Simulation summary

WMn₂AlB₄ in Pmmm, No. 47; r2SCAN; V/N 9.3 Å³/atom
Ag₂HfSe₃ in C2/m, No. 12, at 3 GPa; r2SCAN; V/N 22.3 Å³/atom
CsLaPbF₆ in P31c, No. 159, P3-ordered, unlike-pair fraction 100%; PBEsol; V/N 17.1 Å³/atom
SnBr₂ in P3̄m1, No. 164; vdW-DF-C09; V/N 32.7 Å³/atom
Sr₃Tl in P4/mmm, No. 123; PET-OMat-S (machine-learned potential); V/N 44.8 Å³/atom
Be4ZnSe5 in I-4m2; PET-OMat-S+D3(BJ) (machine-learned potential); V/N 17.8 Å³/atom
minium (Pb₃O₄), (100) biaxial strain, ε = -1%; PBEsol; V/N 18.5 Å³/atom [measured: unstrained Pb3O4 (P42/mbc): volume = 18.20 Å³/atom (293 K, diffraction)]
Y₂ScCu₉ in R3̄m, No. 166; SevenNet-0 (machine-learned potential); V/N 15.5 Å³/atom
NbNi₂Al₈ in Immm, No. 71; PET-OMAD-S (machine-learned potential); V/N 14.7 Å³/atom
PuGa in I4/mmm, No. 139, ε_[110] = +1.5%, uniaxial; LDA (remark: doubtful: it relaxed to a cell whose proportions differ from the given one's by over 8%); V/N 18.8 Å³/atom
ZnS in P6₃mc, No. 186, at 7.5 GPa; PET-MAD-S 1.6+D3(BJ) (machine-learned potential); V/N 17.8 Å³/atom [measured: ZnS (16-layer polytype, P63mc) at ambient pressure: volume = 19.78 Å³/atom (diffraction)]
pyrite-type PbO₂, ε_[111] = +3%, uniaxial; PBEsol; V/N 13.0 Å³/atom [measured: unstrained PbO2 (P42/mnm): volume = 13.88 Å³/atom (diffraction)]
TiVRh in P2/c, No. 13, (001) biaxial strain, ε = +3%; r2SCAN; V/N 14.8 Å³/atom
Co₇In in Fm3̄m, No. 225, at 7.5 GPa; PBEsol; V/N 11.1 Å³/atom
RbCaH3 in Pm-3m, +0.8% biaxial strain in the (001) plane; PET-OMat-S (machine-learned potential); V/N 19.0 Å³/atom [measured: unstrained RbCaH3 (Pm-3m): volume = 18.80 Å³/atom (diffraction)]
Sn₄Si₉C in Cm, No. 8, ε_[001] = -0.8%, uniaxial; BEEF-vdW; V/N 22.1 Å³/atom